{"formula": "MgGeN2", "sg": "P3m1, trigonal", "xc": "TASK", "calculated VBM–CBM gap [eV]": 1.15, "experiment": "MgGeN2 (Pna21): band gap 4.28 eV (film, optical transmittance)"}
{"formula": "Al5As4Sb", "sg": "I-4, tetragonal", "case": "+1.6% axial strain in the [001] direction", "xc": "GGA-PBEsol", "remark": "without LO-TO splitting", "maximum zone-center phonon frequency (no LO-TO splitting) [1/cm]": 345}
{"formula": "cerium silver oxide CeAgO", "sg": "P4/nmm, tetragonal", "xc": "r2SCAN meta-GGA", "magnetization M [Bohr magnetons per atom]": 0.30}
{"formula": "MgZnHg2SeTe3", "sg": "Pmm2, orthorhombic", "xc": "MACE-MPA-0 (machine-learned potential)", "bulk modulus [GPa]": 38}